Calculated properties

formula, space group, case, functional, remark, result, lab value
Fe6Co (11-20) surface, "R-3, No. 148", 15.7 Å thick, r²SCAN, doubtful: it includes the strain energy of another functional's geometry, surface formation energy 2.72 J m⁻², -
Sc6Sn2O, P-3m1, "(0001) surface, 10.2 Å film", r2SCAN+D3(BJ)-ATM, -, surface formation energy 1.47 J m⁻², -
InAl4P4Sb, "Imm2, No. 44", -, v2-sregTM, -, electron band mass 0.40 m₀, -
CaAlAsO, "P6_3mc, No. 186", -, r2SCAN+D3(BJ), -, computed VBM–CBM gap 2.53 eV, -
Ag3AuCd2O8, "P-1, No. 2", -, r²SCAN, doubtful, reciprocal of the direction-averaged inverse hole effective mass 3.909 m₀, -
Mn3SnN, "Pm-3m, No. 221", -, GGA-PBEsol, -, a-axis length 3.817 Å, -
PtPd3Ni4, I4/mmm, "(100) surface, 7.5 Å film", r2SCAN+rVV10, -, electronic DOS in a window of about ±0.2 eV centered on the Fermi energy 0.977 states/eV per atom; near-EF spin polarization -68.51 %; highest spin magnetic moment among all atomic sites 1.143 μB, -
TaTi2O6 (11-20) surface, "P-31m, No. 162", 9.9 Å thick, HSE12s, -, highest spin magnetic moment among all atomic sites 0.726 μB, -
Ca4PtAu, -, "(001) thin film, ca. 11 Å thick, in the ordered crystal's own setting", r²SCAN, -, electronic DOS in a window of about ±0.2 eV centered on the Fermi energy 0.623 states/eV per atom, -
AgPt3Au4Al8, "P1, No. 1", -, PET-OMat-S (machine-learned potential), -, Debye temperature ΘD from the average sound velocity 246.6 K, -
D1a MoNi4 (100) surface, -, 8.5 Å thick, LDA, doubtful: it includes the strain energy of another functional's geometry, surface formation energy 3.45 J m⁻², -
FrRuF6 (11-20) surface, "R-3m, No. 166", 8.1 Å thick, HSE, -, mean nearest-neighbor separation 2.022 Å; slab thickness d between the centres of the outermost atoms 6.792 Å; shortest interatomic distance d_min 1.840 Å, -
CeZn2Al2, "I4/mmm, No. 139", "substitutional Ag on the Zn site, 1 of 10 replaced", GGA-PBEsol, doubtful, near-EF spin polarization 48.34 %; net spin magnetic moment per cell 3.089 μB, -
MgAgCl3, "P2_1/m, No. 11", -, GGA-PBEsol, -, G_Hill 8.96 GPa; E_VRH 22.34 GPa; Poisson's ratio (Hill) 0.247; polycrystalline P-wave velocity 2.797 km/s; polycrystalline shear wave velocity 1.622 km/s, -
RhPt (110) surface, "I4_1/amd, No. 141", 8.2 Å thick, r²SCAN, -, vacuum work function 4.95 eV, -
KNbO3, "Pm, No. 6", "substitutional Zn on the Nb site, 1 of 8 replaced", r²SCAN, doubtful: it includes the strain energy of another functional's geometry, ΔE_sub 11.06 eV, -
Co2NiCu3, P3m1, "(11-20) surface, 3.7 Å film", GGA-PBEsol, -, electronic DOS in a window of about ±0.2 eV centered on the Fermi energy 1.058 states/eV per atom; near-EF spin polarization -68.21 %; highest spin magnetic moment among all atomic sites 1.941 μB, -
CdZn7Se2Te6, "Pmm2, No. 25", "neutral Cu interstitial defect, 32-atom host supercell, chemical potentials taken from the elemental phases", PET-MAD-S 1.6+D3(BJ) (machine-learned potential), -, E_form 1.43 eV, -
Pt3O4, "Pm-3n, No. 223", -, r²SCAN, -, E_form -0.59 eV per atom, "Pt3O4 (phase not stated): formation enthalpy -163 kJ/mol, or -0.241 eV/atom (298 K)"
In2PAs, R3m, "C substituting for P (site 1 of 4), 1 in 12", r2SCAN+D3(BJ)-ATM+SOC, doubtful: it includes the strain energy of another functional's geometry, ΔE_sub 3.44 eV, -
BaLaSi2 (100) surface, "Cmcm, No. 63", 4.6 Å thick, GGA-PBEsol, -, surface formation energy 0.97 J m⁻², -
Ga2BAs2Sb (100) surface, "Imm2, No. 44", 7.8 Å thick, r2SCAN+D3(BJ)+SOC, doubtful: it includes the strain energy of another functional's geometry, surface formation energy 0.89 J m⁻², -
Sr5InGe2, "Fmmm, No. 69", "substitutional Pb on the In site, 1 of 4 replaced", r²SCAN, -, electronic DOS in a window of about ±0.4 eV centered on the Fermi energy 0.670 states/eV per atom, -
CaYZn4, "Immm, No. 71", -, GGA-PBEsol, -, electronic DOS in a window of about ±0.2 eV centered on the Fermi energy 0.581 states/eV per atom; G_Hill 35.83 GPa; E_VRH 90.05 GPa; Poisson's ratio (Hill) 0.257; polycrystalline P-wave velocity 4.491 km/s; polycrystalline shear wave velocity 2.570 km/s, -
NiSeS (001) surface, "P2_13, No. 198", 5.7 Å thick, HSE, doubtful: it includes the strain energy of another functional's geometry, surface formation energy -0.28 J m⁻², -
Al5P2As2Sb, "Cm, No. 8", "substitutional Ge on the P site (site 1 of 2), 1 of 10 replaced", r²SCAN, -, a-axis length 13.40 Å; lattice parameter b 3.994 Å; unit-cell edge length c 9.921 Å; avg. dopant–NN distance (4 neighbors) 2.425 Å; volumetric strain based on volume per atom 0.532 %, -
Fe2CoPt3, "P4/mmm, No. 123", "substitutional Ni on the Co site, dopant: Ni, 12.5%", r²SCAN, -, electronic DOS in a window of about ±0.4 eV centered on the Fermi energy 0.682 states/eV per atom; near-EF spin polarization -58.59 %; net spin magnetic moment per cell 75.48 μB; highest spin magnetic moment among all atomic sites 3.283 μB, -
Ti4MoCo3, "P4/mmm, No. 123", -, GGA-PBEsol, -, bulk modulus 190 GPa, -
CoNi5S8, "I-4m2, No. 119", -, r²SCAN, -, electronic DOS in a window of about ±0.4 eV centered on the Fermi energy 0.537 states/eV per atom, -
Sc4BiAsSe2, "P2/m, No. 10", "neutral Se vacancy defect (site 2 of 2), 32-atom supercell", r²SCAN, -, electronic DOS in a window of about ±0.4 eV centered on the Fermi energy 0.488 states/eV per atom, -
CoNi3Cu2Al6, "Amm2, No. 38", "substitutional Ga on the Al site (next to 6 Al, 2 Cu and 6 Ni), 1 of 12 replaced", LDA, -, electronic DOS in a window of about ±0.4 eV centered on the Fermi energy 0.394 states/eV per atom, -
UPdIn, P-62m, -, GGA-PBEsol, -, electronic DOS in a window of about ±0.4 eV centered on the Fermi energy 2.234 states/eV per atom; near-EF spin polarization 72.68 %; highest spin magnetic moment among all atomic sites 2.039 μB, ordered moment 1.5 μB (for U)